RhAl2 (P4/mmm)
functional: MS2
volume: 16.8 Å³/atom

Pb8SSe4Te3 (Pm)
functional: SCAN
remark: doubtful
hole mass (harmonic mean over directions): 0.137 m_e

hexagonal Ge2Sb2Te5 (P-3m1), -0.8% biaxial strain in the (0001) plane
functional: LDA
volume: 28.6 Å³/atom

SnGeSi2O8 (C2)
functional: MACE-MPA-0 (machine-learned potential)
remark: without LO-TO splitting
top optical phonon: 1042 cm-1

LaHg2 (P6/mmm), -3% biaxial strain in the (0001) plane, other dimensions held
functional: GGA-PBE
remark: doubtful: differences from other cells or methods may come from unequal k-meshes, smearings or other settings; without LO-TO splitting
top optical phonon: 130 cm-1

titania (TiO2) (P42/nmc), at 8 GPa
functional: PET-MAD-S 1.6 (machine-learned potential)
remark: without LO-TO splitting
top optical phonon: 708 cm-1
experiment: TiO2 (rutile, P42/mnm) at ambient pressure: highest zone-centre phonon = 826 cm⁻¹ (Raman)

gallium(II) telluride (GaTe), sheet, on the lattice of GaSe
functional: GGA-PBE
calculated band gap: 0.86 eV

TiVGe2 (Pmm2)
functional: r²SCAN
density of states within about 0.2 eV of the Fermi level: 0.597 states/eV per atom
mean Fermi velocity: 4.420 10⁵ m/s

FeCoPt2 (Cmmm), +1.5% shear strain between [001] and [010]
functional: r²SCAN
net moment: 1.52 μB/atom

CaV2Si2O8 (P-3c1)
functional: PBE+U
lattice constant a: 5.297 Å
lattice constant c: 15.36 Å

In2GaAs3 (Imm2), on the lattice of In2GaP3
functional: HSEsol
calculated band gap: 0.95 eV

ZrSiO4 (P21)
functional: MACE-MPA-0 (machine-learned potential)
energy of formation: -3.13 eV/atom
experiment: ZrSiO4 (tetragonal, I41/amd): formation enthalpy = -1990 kJ/mol, or -3.437 eV/atom

HfTaNbZrO8 (Cmm2), +1% uniaxial strain along [100]
functional: PET-OMat-S (machine-learned potential)
energy relative to the unstrained cell: 1.364 meV/atom
uniaxial stress, positive in tension: 3.332 GPa

cubic strontium ferrate(IV), spins ferromagnetic
functional: r²SCAN
net moment: 0.79 μB/atom
experiment: SrFeO3 (Pm-3m): saturation moment per atom = 0.7 μB (in a saturating field, 4 K, pulsed-field magnetization along [111])

YCI, sheet, +2.25% uniaxial strain along a shortest lattice vector
functional: GGA-PBEsol
calculated band gap: 0.00 eV

Ni3Pt (Imm2)
functional: GGA-PBEsol
density: 13.10 g/cm³
mean distance to the nearest neighbour: 2.515 Å
lattice constant a: 2.615 Å
lattice constant b: 8.266 Å
lattice constant c: 4.353 Å
mean distance from the Ni site to its 12 nearest neighbours: 2.552 Å

BiSbS3 (Pnma), on the lattice of BiSbSe3
functional: HSE06@PBE
calculated smallest direct gap: 2.066 eV

L12 trinickel aluminide, at 8 GPa
functional: r²SCAN
net moment: 0.22 μB/atom
experiment: Ni3Al (L12, Pm-3m) at ambient pressure: saturation moment per atom = 0.0575 μB

NaCa2Sb3O10 (P4/mmm)
functional: GGA-PBE
calculated band gap: 0.00 eV

SnMoS2Se2 (P3m1)
functional: LDA (VWN)
density of states within about 0.2 eV of the Fermi level: 0.265 states/eV per atom

rocksalt potassium chloride
functional: GGA-PBE
volume: 32.5 Å³/atom
experiment: volume = 30.94 Å³/atom (diffraction)

Ta2TiCo9 (P-3m1), +2.4% uniaxial strain along [0001], other dimensions held
functional: vdW-DF-cx
density of states within about 0.4 eV of the Fermi level: 1.272 states/eV per atom

silicon dioxide (SiO2) (I41/amd)
functional: PET-OMat-S+D3(BJ) (machine-learned potential)
volume: 8.7 Å³/atom
experiment: SiO2 (P3221): volume = 12.56 Å³/atom (diffraction)

CuInF4 (C2/m), -0.8% biaxial strain in the (001) plane
functional: PBE0
remark: doubtful: the step to a band edge, which was taken from another method's bands, may not hold here
calculated smallest direct gap: 1.683 eV